## (10-10) trigonal Cd<sub>2</sub>ZnSe<sub>3</sub> surface (P31m), 6.3 Å thick layer
hybrid DFT (HSE06) results
calculated E<sub>g</sub>: 2.9 eV
expt.: bulk Cd2ZnSe3 (alloy, P63mc): band gap = 1.99 eV (295 K, photoluminescence)

## (11-20) rhombohedral B<sub>4</sub>P<sub>2</sub>AsSb surface (R3m), 8.4 Å thick layer
hybrid DFT (HSE06) results
remark: doubtful: it includes the strain energy of another functional's geometry
surface formation energy: 1.4 J m⁻²

## TeAsI (P21/m), sheet, 4 layers
HSE06+D3 results
ionization energy: 5.8 eV

## (001) orthorhombic ScCu<sub>2</sub>Si surface (Cmcm), 12.6 Å thick layer
HISS results
work function Φ: 3.9 eV